Relaxed structures from a DFT study of Mn on Al's site in LaAlO3 (R-3c)

They can include metastable forms and reference structures, such as a clean host or a free molecule. Learned potentials proposed many of the starting structures, and made any amorphous part.

A periodic cell (Al15La16MnO48, charge +4, net moment 2 μB), relaxed in HSE06 with forces of up to 0.13 eV/Å left:
80
Lattice="-5.3688 3.0997 8.7405 -5.3688 -3.0997 -8.7405 0 -6.1993 8.7405" pbc="T T T"
La -5.376 -3.074 -5.452
Al -2.712 -1.588 -4.37
O -5.236 -4.664 -3.27
O -6.781 -2.452 -3.28
O -4.099 -2.205 -3.28
Al -5.352 -3.063 -2.184
La -5.321 -6.176 -1.065
O -6.639 -3.969 -1.074
O -3.954 -3.76 -1.097
La -2.702 -1.597 -1.077
La -8.032 -1.545 -1.117
O -5.497 -1.543 -1.099
Al -5.398 -0.038 0.003
O -5.208 -7.769 1.083
O -6.791 -5.565 1.081
O -4.105 -5.302 1.092
O -7.939 -3.115 1.134
La -5.339 -3.096 1.12
O -2.536 -3.095 1.092
O -9.502 -0.922 1.075
O -4.097 -0.905 1.094
O -6.802 -0.658 1.076
O -1.411 -0.619 1.083
Al -5.372 -6.179 2.198
Al -2.695 -1.56 2.2
Al -8.014 -1.51 2.201
La -2.735 -4.642 3.242
O -6.647 -7.095 3.267
O -3.957 -6.844 3.277
La -8.005 -4.672 3.323
O -5.518 -4.644 3.278
O -3.944 -2.458 3.291
O -9.307 -2.436 3.273
O -6.623 -2.184 3.277
O -1.254 -2.188 3.274
O -8.207 0.006 3.262
La -5.356 -0.029 3.3
O -2.83 -0.001 3.273
Al -5.368 -3.103 4.372
Al -0.003 -3.102 4.37
Al -2.685 1.548 4.371
La -5.397 -6.208 5.446
O -1.431 -3.77 5.449
La -2.712 -1.512 5.425
O -7.923 -6.195 5.463
O -2.552 -6.216 5.489
O -9.484 -4.009 5.467
O -4.11 -4.023 5.469
O -6.791 -3.738 5.455
O -5.208 -1.561 5.473
La -8.019 -1.544 5.481
O -6.777 0.642 5.459
O -4.095 0.896 5.472
Al -8.039 -4.638 6.542
Al -2.7 -4.64 6.544
Al -5.362 -0.018 6.545
O -6.635 -5.299 7.639
La -5.418 -3.092 7.605
O -2.819 -3.083 7.622
O -5.545 1.575 7.649
O -9.333 -5.58 7.655
O -3.937 -5.527 7.67
O -1.241 -5.266 7.657
O -8.198 -3.115 7.657
O -6.634 -0.897 7.652
O -3.951 -0.629 7.666
Mn -0.002 -6.198 8.739
Al -8.054 -1.557 8.743
Al -2.686 -1.55 8.741
O -5.242 -4.666 9.839
La -8.05 -4.646 9.826
O -6.784 -2.457 9.842
O -4.104 -2.229 9.811
La -5.41 0.001 9.801
La -2.672 -4.658 9.887
Al -5.372 -3.099 10.926
O -6.642 -3.971 12.042
O -3.962 -3.743 12.013
O -5.501 -1.532 12.002
La -5.324 -3.13 14.214

A periodic cell (Al15La16MnO48, charge +4), relaxed in DD-RSH-CAM with forces of up to 0.10 eV/Å left:
80
Lattice="-5.3688 3.0997 8.7405 -5.3688 -3.0997 -8.7405 0 -6.1993 8.7405" pbc="T T T"
La -5.358 -3.079 -5.443
Al -2.685 -1.55 -4.369
O -5.252 -4.648 -3.28
O -6.769 -2.422 -3.272
O -4.08 -2.217 -3.269
Al -5.367 -3.094 -2.187
La -5.383 -6.138 -1.093
O -6.658 -3.971 -1.095
O -3.97 -3.792 -1.096
La -8.029 -1.58 -1.095
O -5.474 -1.555 -1.083
La -2.719 -1.567 -1.128
Al -2.685 -4.65 0.001
Al -5.369 0 0.001
Mn 0 0 0.001
O -9.539 -0.861 1.035
O -5.21 -7.794 1.067
O -6.76 -5.538 1.083
O -4.09 -5.316 1.099
O -7.946 -3.082 1.089
La -5.389 -3.102 1.128
O -2.555 -3.069 1.072
O -4.074 -0.869 1.105
O -6.798 -0.666 1.085
O -1.351 -0.59 1.066
Al -5.376 -6.173 2.21
Al -8.015 -1.563 2.214
Al -2.713 -1.566 2.213
O -6.653 -7.089 3.262
O -3.978 -6.866 3.283
La -8.04 -4.643 3.276
O -5.508 -4.645 3.283
La -2.708 -4.647 3.31
O -3.962 -2.453 3.276
O -9.334 -2.426 3.265
O -6.639 -2.21 3.282
O -1.273 -2.215 3.25
O -8.199 -0.004 3.258
La -5.366 -0.004 3.297
O -2.8 -0.015 3.281
Al -5.369 -3.1 4.371
Al -0.001 -3.1 4.371
Al -2.686 1.549 4.371
La -5.373 -6.196 5.445
La -8.031 -1.552 5.431
O -7.94 -6.185 5.461
O -2.539 -6.196 5.483
O -9.466 -3.984 5.492
O -4.1 -3.99 5.46
O -1.406 -3.773 5.478
O -6.777 -3.746 5.466
O -5.231 -1.554 5.46
La -2.699 -1.556 5.466
O -6.76 0.666 5.458
O -4.087 0.89 5.482
Al -8.026 -4.634 6.529
Al -2.725 -4.637 6.528
Al -5.364 -0.027 6.532
O -6.666 -5.332 7.637
La -5.348 -3.099 7.616
O -6.65 -0.885 7.642
O -9.387 -5.61 7.677
O -3.94 -5.536 7.657
O -1.199 -5.336 7.708
O -8.186 -3.131 7.668
O -2.794 -3.118 7.653
O -3.982 -0.663 7.66
O -5.532 1.595 7.679
Al -2.685 -1.55 8.741
O -5.265 -4.644 9.826
La -2.712 -4.622 9.837
O -6.769 -2.409 9.837
O -4.081 -2.229 9.837
La -5.354 -0.061 9.836
La -8.017 -4.636 9.872
Al -5.372 -3.106 10.929
O -6.659 -3.983 12.011
O -3.971 -3.777 12.015
O -5.488 -1.553 12.023
La -5.382 -3.12 14.186

A periodic cell (Al15La16MnO48, charge +4, net moment 2 μB), relaxed in DD-RSH-CAM:
80
Lattice="-5.3688 3.0997 8.7405 -5.3688 -3.0997 -8.7405 0 -6.1993 8.7405" pbc="T T T"
La -5.388 -3.03 -5.431
Al -8.049 -1.565 -4.355
Al -2.689 -1.552 -4.379
O -5.192 -4.66 -3.363
O -6.761 -2.448 -3.286
O -4.076 -2.207 -3.27
Al -5.355 -3.069 -2.188
La -2.716 -1.541 -1.19
La -5.343 -6.117 -1.078
O -6.643 -3.956 -1.071
O -3.954 -3.765 -1.075
La -8.011 -1.552 -1.141
O -5.478 -1.53 -1.116
Mn -10.695 -0.033 0.041
Al -5.368 -0.015 -0.007
O -5.203 -7.764 1.064
O -6.777 -5.537 1.088
O -4.097 -5.301 1.085
La -5.424 -3.112 1.132
O -2.6 -3.054 1.076
O -4.062 -0.969 1.084
O -9.469 -0.887 1.068
O -6.763 -0.688 1.077
O -1.414 -0.575 1.054
O -8.034 -3.113 1.213
Al -5.364 -6.176 2.189
Al -7.974 -1.494 2.185
Al -2.711 -1.507 2.258
O -1.279 -2.261 3.2
O -6.662 -7.065 3.272
O -3.981 -6.871 3.278
La -7.999 -4.711 3.326
La -2.719 -4.696 3.319
O -5.497 -4.64 3.27
O -9.33 -2.398 3.265
O -3.949 -2.446 3.302
O -6.635 -2.188 3.288
O -8.207 -0.016 3.272
La -5.369 0.007 3.305
O -2.811 0.008 3.283
Al -0.055 -3.168 4.401
Al -5.365 -3.095 4.373
O -9.449 -3.994 5.445
O -7.928 -6.211 5.476
La -5.384 -6.202 5.459
O -2.543 -6.185 5.466
O -4.118 -3.996 5.468
O -6.779 -3.759 5.454
O -1.398 -3.788 5.517
O -5.235 -1.554 5.48
La -7.984 -1.542 5.487
La -2.719 -1.54 5.482
O -6.755 0.672 5.455
O -4.077 0.877 5.485
Al -8.043 -4.633 6.528
Al -2.756 -4.61 6.511
Al -5.359 -0.017 6.551
O -9.429 -5.557 7.61
O -6.662 -5.32 7.646
La -5.364 -3.118 7.631
O -2.804 -3.108 7.642
O -3.894 -5.534 7.683
O -1.278 -5.341 7.673
O -8.191 -3.129 7.656
O -6.653 -0.89 7.652
O -3.956 -0.653 7.67
O -5.522 1.553 7.688
Al -8.064 -1.611 8.699
Al -2.697 -1.583 8.74
O -5.263 -4.66 9.834
O -4.098 -2.253 9.821
La -5.314 -0.067 9.774
La -8.011 -4.628 9.852
La -2.764 -4.579 9.905
O -6.798 -2.339 9.862
Al -5.383 -3.085 10.928
O -6.667 -3.982 11.995
O -3.975 -3.779 12.029
O -5.462 -1.55 12.025
La -5.326 -3.144 14.112

A periodic cell (Al15La16MnO48, charge +1, net moment 3 μB), relaxed in DD-RSH-CAM with forces of up to 0.12 eV/Å left:
80
Lattice="-5.3688 3.0997 8.7405 -5.3688 -3.0997 -8.7405 0 -6.1993 8.7405" pbc="T T T"
La -5.37 -3.096 -5.435
Al -2.685 -1.55 -4.369
O -5.203 -4.641 -3.287
O -6.787 -2.458 -3.278
O -4.1 -2.177 -3.264
Al -5.369 -3.1 -2.186
La -5.363 -6.16 -1.102
O -6.643 -4.015 -1.106
O -3.955 -3.748 -1.092
La -8.024 -1.573 -1.1
O -5.526 -1.559 -1.082
La -2.718 -1.561 -1.102
Al -2.685 -4.649 0.001
Al -5.37 0 0.001
Mn -0.001 0 0.001
O -5.167 -7.77 1.068
O -6.781 -5.573 1.082
O -4.104 -5.271 1.112
O -7.881 -3.091 1.09
La -5.371 -3.103 1.105
O -2.508 -3.077 1.073
O -9.514 -0.928 1.075
O -4.106 -0.913 1.099
O -6.801 -0.626 1.097
O -1.41 -0.579 1.093
Al -5.372 -6.181 2.199
Al -8.037 -1.558 2.199
Al -2.7 -1.561 2.198
O -6.633 -7.13 3.257
O -3.954 -6.833 3.282
O -5.554 -4.656 3.29
La -8.051 -4.644 3.283
La -2.69 -4.649 3.283
O -9.314 -2.475 3.268
O -3.947 -2.489 3.266
O -6.625 -2.177 3.28
O -1.261 -2.181 3.27
O -8.233 -0.009 3.279
La -5.365 -0.003 3.283
O -2.857 -0.014 3.29
Al -5.37 -3.1 4.371
Al -0.001 -3.1 4.371
Al -2.685 1.55 4.371
O -7.882 -6.185 5.453
La -5.374 -6.197 5.459
O -2.507 -6.191 5.464
O -9.478 -4.018 5.472
O -4.114 -4.023 5.461
O -6.793 -3.711 5.476
O -1.426 -3.724 5.475
La -8.049 -1.552 5.459
La -2.69 -1.555 5.459
O -5.185 -1.544 5.452
O -6.785 0.632 5.46
O -4.106 0.931 5.485
Al -8.04 -4.638 6.544
Al -2.702 -4.643 6.543
Al -5.367 -0.019 6.543
O -9.328 -5.622 7.65
O -3.939 -5.574 7.646
O -6.634 -5.287 7.644
La -5.369 -3.097 7.635
O -6.635 -0.928 7.63
O -1.225 -5.271 7.668
O -8.231 -3.122 7.67
O -2.858 -3.109 7.653
O -3.959 -0.627 7.66
O -5.572 1.569 7.674
Al -2.685 -1.55 8.741
La -8.02 -4.637 9.844
O -5.213 -4.641 9.824
La -2.715 -4.629 9.843
O -6.783 -2.451 9.834
O -4.096 -2.186 9.848
La -5.375 -0.04 9.844
Al -5.37 -3.1 10.928
O -6.638 -4.023 12.007
O -3.952 -3.742 12.021
O -5.537 -1.558 12.029
La -5.371 -3.102 14.178

A periodic cell (Al15La16MnO48, net moment 4 μB), relaxed in DD-RSH-CAM:
80
Lattice="-5.3688 3.0997 8.7405 -5.3688 -3.0997 -8.7405 0 -6.1993 8.7405" pbc="T T T"
La -5.383 -3.109 -5.457
Al -2.685 -1.55 -4.369
O -5.195 -4.631 -3.299
O -6.788 -2.457 -3.271
O -4.099 -2.168 -3.255
Al -5.367 -3.1 -2.185
La -5.354 -6.175 -1.088
O -6.634 -4.04 -1.113
O -3.952 -3.748 -1.096
La -8.035 -1.557 -1.107
O -5.54 -1.569 -1.073
La -2.7 -1.566 -1.082
Al -2.685 -4.65 0.001
Al -5.37 0 0.001
Mn -0.001 0 0.001
O -5.129 -7.664 1.089
O -6.793 -5.552 1.097
O -4.098 -5.225 1.136
O -7.88 -3.075 1.067
La -5.379 -3.105 1.098
O -2.5 -3.078 1.057
O -9.513 -0.935 1.096
O -4.171 -0.931 1.132
O -6.832 -0.593 1.081
O -1.541 -0.588 1.2
Al -5.367 -6.183 2.199
Al -2.722 -1.56 2.212
Al -8.053 -1.549 2.186
O -6.638 -7.18 3.23
O -3.947 -6.809 3.309
O -5.579 -4.671 3.317
La -2.676 -4.654 3.283
La -8.061 -4.645 3.275
O -9.323 -2.483 3.25
O -3.953 -2.532 3.259
O -6.627 -2.172 3.266
O -1.274 -2.201 3.292
O -8.255 -0.006 3.275
La -5.38 0.01 3.283
O -2.917 -0.042 3.363
Al -5.369 -3.1 4.371
Al -0.001 -3.1 4.371
Al -2.685 1.55 4.371
O -7.822 -6.158 5.379
O -5.16 -1.528 5.426
O -6.792 0.61 5.433
La -5.359 -6.209 5.46
O -2.483 -6.193 5.467
O -9.466 -3.998 5.45
O -4.112 -4.028 5.476
O -6.787 -3.668 5.483
O -1.416 -3.717 5.492
La -2.678 -1.556 5.467
La -8.064 -1.546 5.46
O -4.101 0.979 5.513
Al -8.017 -4.64 6.53
Al -5.373 -0.017 6.544
Al -2.686 -4.651 6.557
O -9.198 -5.611 7.542
O -6.568 -5.269 7.61
O -1.226 -5.265 7.647
La -5.36 -3.096 7.644
O -6.641 -0.975 7.607
O -3.947 -0.648 7.645
O -3.907 -5.606 7.661
O -8.24 -3.123 7.685
O -2.859 -3.124 7.675
O -5.61 1.465 7.654
Al -2.685 -1.55 8.741
La -8.04 -4.634 9.824
O -5.2 -4.631 9.815
La -2.704 -4.642 9.849
O -6.788 -2.452 9.838
La -5.385 -0.024 9.831
O -4.106 -2.16 9.855
Al -5.372 -3.1 10.927
O -6.641 -4.032 11.996
O -3.952 -3.742 12.013
O -5.545 -1.569 12.041
La -5.356 -3.091 14.199

A periodic cell (Al15La16MnO48, charge -1, net moment 5 μB), relaxed in DD-RSH-CAM:
80
Lattice="-5.3688 3.0997 8.7405 -5.3688 -3.0997 -8.7405 0 -6.1993 8.7405" pbc="T T T"
La -5.376 -3.1 -5.498
Al -2.685 -1.55 -4.369
O -5.196 -4.621 -3.308
O -6.776 -2.445 -3.277
O -4.088 -2.164 -3.235
Al -5.369 -3.1 -2.186
La -5.374 -6.197 -1.08
O -6.64 -4.045 -1.13
O -3.955 -3.743 -1.091
La -8.047 -1.556 -1.076
O -5.557 -1.574 -1.066
La -2.692 -1.555 -1.083
Al -2.685 -4.649 0.001
Al -5.37 0 0.001
Mn -0.001 0 0.001
O -2.47 -3.061 1.031
O -5.072 -7.598 1.134
O -6.788 -5.584 1.062
O -7.813 -3.126 1.102
La -5.366 -3.098 1.094
O -4.162 -0.931 1.124
O -6.798 -0.591 1.104
O -4.081 -5.174 1.17
O -9.415 -1.06 1.168
O -1.563 -0.566 1.224
Al -5.358 -6.169 2.205
Al -8.032 -1.574 2.208
Al -2.714 -1.555 2.209
O -6.651 -7.183 3.217
O -3.938 -2.544 3.245
La -8.072 -4.669 3.274
O -5.611 -4.667 3.31
La -2.659 -4.657 3.283
O -9.278 -2.53 3.31
O -1.238 -2.188 3.259
O -6.608 -2.15 3.287
O -8.267 -0.002 3.289
La -5.378 0.023 3.28
O -3.954 -6.783 3.351
O -2.931 -0.054 3.385
Al -5.37 -3.1 4.371
Al -0.001 -3.1 4.371
Al -2.685 1.549 4.372
O -7.809 -6.145 5.358
O -1.462 -3.669 5.431
O -5.129 -1.533 5.432
O -6.786 0.582 5.392
La -5.36 -6.223 5.463
O -2.472 -6.199 5.453
O -9.501 -4.012 5.484
O -4.132 -4.049 5.455
O -6.802 -3.656 5.498
La -8.08 -1.543 5.459
La -2.668 -1.529 5.468
O -4.088 0.985 5.526
Al -8.025 -4.644 6.534
Al -2.707 -4.626 6.534
Al -5.38 -0.031 6.537
O -9.175 -5.636 7.518
O -3.942 -5.608 7.639
O -6.577 -5.27 7.619
O -1.325 -5.14 7.575
La -5.375 -3.101 7.649
O -2.927 -3.075 7.641
O -6.659 -1.025 7.572
O -5.667 1.397 7.608
O -8.269 -3.138 7.711
O -3.951 -0.617 7.68
Al -2.685 -1.55 8.741
La -8.048 -4.644 9.826
O -5.182 -4.626 9.809
La -2.692 -4.646 9.819
O -6.783 -2.457 9.834
La -5.364 -0.004 9.822
O -4.099 -2.156 9.872
Al -5.37 -3.1 10.929
O -6.65 -4.037 11.977
O -3.962 -3.755 12.02
O -5.543 -1.578 12.05
La -5.364 -3.099 14.24

A periodic cell (Al15La16MnO48, charge -2), relaxed in DD-RSH-CAM with forces of up to 0.15 eV/Å left:
80
Lattice="-5.3688 3.0997 8.7405 -5.3688 -3.0997 -8.7405 0 -6.1993 8.7405" pbc="T T T"
La -5.374 -3.095 -5.609
O -5.186 -4.638 -3.298
O -6.792 -2.468 -3.285
O -4.101 -2.158 -3.262
Al -5.367 -3.098 -2.195
La -5.38 -6.272 -1.067
O -6.614 -4.066 -1.116
O -3.927 -3.7 -1.098
O -5.587 -1.56 -1.088
La -8.11 -1.512 -1.066
La -2.612 -1.514 -1.063
O -5.144 -7.612 1.149
O -6.813 -5.581 1.075
O -4.107 -5.201 1.126
O -7.822 -3.118 1.094
La -5.37 -3.1 1.053
O -2.473 -3.097 1.06
O -4.159 -0.953 1.106
O -6.793 -0.587 1.091
O -9.393 -1.027 1.158
O -1.559 -0.627 1.174
Al -5.371 -6.157 2.205
Al -8.017 -1.569 2.205
Al -2.716 -1.572 2.202
O -6.64 -7.154 3.249
O -3.944 -6.782 3.316
La -8.088 -4.676 3.262
La -2.642 -4.668 3.261
O -5.607 -4.65 3.287
O -9.273 -2.517 3.3
O -3.925 -2.542 3.257
O -1.234 -2.176 3.26
O -6.591 -2.137 3.273
O -8.255 0.003 3.279
La -5.373 0.045 3.259
O -2.908 -0.034 3.328
Al -5.368 -3.1 4.36
O -7.83 -6.165 5.393
O -2.483 -6.204 5.443
O -4.146 -4.063 5.447
O -1.465 -3.682 5.42
O -5.129 -1.55 5.433
O -6.793 0.582 5.405
La -5.367 -6.244 5.461
O -9.503 -4.023 5.462
O -6.812 -3.657 5.464
La -8.093 -1.532 5.459
La -2.649 -1.523 5.46
O -4.097 0.955 5.471
Al -8.02 -4.627 6.519
Al -2.72 -4.631 6.516
Al -5.365 -0.043 6.516
O -9.175 -5.574 7.548
O -3.944 -5.612 7.63
O -6.577 -5.247 7.616
O -1.344 -5.171 7.563
O -2.916 -3.082 7.627
O -6.63 -1 7.595
O -3.925 -0.619 7.647
O -5.593 1.411 7.571
O -8.264 -3.104 7.662
La -5.369 -3.099 7.664
Al -5.368 -6.199 8.731
Al -8.053 -1.55 8.731
Al -2.684 -1.55 8.731
La -8.125 -4.687 9.785
La -2.625 -4.69 9.786
O -5.148 -4.638 9.807
O -6.809 -2.5 9.818
O -4.124 -2.135 9.836
La -5.357 0.073 9.787
Al -5.37 -3.102 10.917
O -6.636 -4.042 11.984
O -3.945 -3.733 12.006
O -5.551 -1.562 12.019
Al -8.053 -4.65 13.101
Al -2.684 -4.65 13.101
Al -5.368 0 13.101
La -5.364 -3.103 14.332
Mn -5.368 -3.1 17.471

A periodic cell (Al15La16MnO48, charge -2, net moment 4 μB), relaxed in DD-RSH-CAM:
80
Lattice="-5.3688 3.0997 8.7405 -5.3688 -3.0997 -8.7405 0 -6.1993 8.7405" pbc="T T T"
La -5.36 -3.092 -5.494
O -4.19 -2.232 -3.412
O -5.343 -4.653 -3.278
O -6.866 -2.431 -3.166
Al -5.368 -3.1 -2.195
O -3.871 -3.753 -1.214
La -5.364 -6.205 -1.089
La -8.061 -1.545 -1.101
O -5.397 -1.548 -1.11
La -2.658 -1.549 -1.103
O -6.549 -3.983 -0.988
O -6.892 -0.656 0.937
O -4.175 -5.281 0.981
O -1.673 -0.684 0.994
O -7.996 -3.122 1.098
La -5.382 -3.098 1.075
O -2.648 -3.118 1.09
O -5.31 -7.636 1.176
O -6.878 -5.524 1.196
O -4.258 -0.91 1.234
O -9.517 -1.001 1.324
Al -5.369 -6.161 2.202
Al -8.036 -1.569 2.203
Al -2.716 -1.561 2.188
O -1.151 -2.2 3.132
O -3.861 -6.83 3.191
O -6.533 -2.193 3.153
La -8.06 -4.66 3.266
O -5.419 -4.631 3.267
La -2.667 -4.649 3.256
O -8.078 0.019 3.258
La -5.373 0.021 3.264
O -2.723 -0.002 3.285
O -6.564 -7.068 3.404
O -3.855 -2.447 3.399
O -9.193 -2.467 3.452
Al -5.368 -3.1 4.361
O -6.883 -3.752 5.321
O -1.543 -3.733 5.27
O -4.172 0.868 5.318
O -8.014 -6.198 5.436
La -5.364 -6.218 5.458
O -2.659 -6.219 5.463
O -5.318 -1.568 5.453
La -8.069 -1.55 5.466
La -2.677 -1.542 5.454
O -6.876 0.63 5.53
O -9.585 -4 5.589
O -4.205 -4.006 5.569
Al -8.02 -4.639 6.533
Al -2.701 -4.631 6.518
Al -5.368 -0.038 6.518
O -1.22 -5.199 7.397
O -6.479 -5.29 7.486
O -3.858 -0.676 7.525
O -5.426 1.436 7.545
O -8.089 -3.083 7.631
La -5.355 -3.103 7.644
O -2.741 -3.078 7.623
O -9.065 -5.515 7.726
O -6.561 -0.919 7.741
O -3.843 -5.545 7.784
Al -5.369 -6.2 8.73
Al -8.053 -1.55 8.73
Al -2.684 -1.55 8.731
O -4.189 -2.216 9.708
La -8.078 -4.653 9.823
O -5.34 -4.652 9.83
La -2.675 -4.654 9.824
La -5.373 0.007 9.811
O -6.866 -2.447 9.935
Al -5.369 -3.1 10.916
O -3.871 -3.769 11.887
O -5.394 -1.547 11.998
O -6.548 -3.967 12.132
Al -8.053 -4.65 13.101
Al -2.684 -4.65 13.101
Al -5.368 0 13.101
La -5.377 -3.109 14.213
Mn -5.368 -3.1 17.471

A periodic cell (Al15La16MnO48, charge +4), relaxed in DD-RSH-CAM:
80
Lattice="-5.3688 3.0997 8.7405 -5.3688 -3.0997 -8.7405 0 -6.1993 8.7405" pbc="T T T"
La -5.374 -3.061 -5.44
Al -2.707 -1.583 -4.355
O -5.184 -4.674 -3.326
O -6.767 -2.452 -3.284
O -4.089 -2.234 -3.282
Al -5.347 -3.076 -2.188
La -5.339 -6.184 -1.083
O -6.651 -3.961 -1.069
O -3.963 -3.767 -1.082
La -2.679 -1.623 -1.093
La -8.043 -1.543 -1.125
O -5.472 -1.519 -1.121
Mn -5.369 -9.294 -0.001
Al -2.71 -4.681 0.018
Al -5.423 -0.052 0.026
O -1.418 -0.64 1.047
O -5.236 -7.78 1.103
O -6.781 -5.534 1.092
O -4.102 -5.35 1.078
La -5.389 -3.126 1.061
O -9.507 -0.901 1.082
O -4.099 -0.905 1.083
O -6.8 -0.671 1.067
O -8.024 -3.107 1.206
O -2.64 -3.125 1.201
Al -5.361 -6.169 2.192
Al -7.98 -1.5 2.185
Al -2.641 -1.5 2.166
O -5.481 -4.616 3.249
O -6.655 -7.063 3.279
O -3.965 -6.853 3.294
La -8.032 -4.722 3.301
La -2.653 -4.73 3.278
O -9.3 -2.41 3.27
O -3.932 -2.414 3.278
O -6.603 -2.177 3.272
O -1.236 -2.172 3.258
O -8.202 -0.01 3.267
La -5.376 0.046 3.284
O -2.829 -0.015 3.28
Al -5.428 -3.147 4.402
Al -0.058 -3.147 4.392
Al -2.696 1.538 4.38
La -5.398 -6.222 5.436
O -4.111 -4.012 5.444
O -1.433 -3.767 5.434
O -5.169 -1.559 5.405
O -7.937 -6.21 5.473
O -9.481 -4.019 5.458
O -6.801 -3.756 5.452
La -8.027 -1.541 5.512
La -2.643 -1.52 5.516
O -6.765 0.646 5.459
O -4.09 0.894 5.469
O -2.62 -6.22 5.584
Al -8.042 -4.64 6.542
Al -2.665 -4.579 6.513
Al -5.342 0.003 6.534
O -6.64 -5.31 7.637
O -8.184 -3.102 7.64
O -2.836 -3.112 7.64
O -3.962 -0.645 7.649
O -5.512 1.589 7.64
O -9.334 -5.559 7.679
O -3.942 -5.505 7.651
O -1.233 -5.267 7.659
La -5.393 -3.087 7.655
O -6.652 -0.853 7.667
Al -2.717 -1.575 8.751
O -5.199 -4.665 9.763
La -8.059 -4.635 9.82
O -6.783 -2.45 9.829
O -4.103 -2.229 9.817
La -5.384 -0.043 9.812
La -2.66 -4.608 9.881
Al -5.355 -3.077 10.915
O -6.662 -3.951 12.037
O -3.97 -3.776 12.006
O -5.475 -1.52 11.99
La -5.343 -3.111 14.201
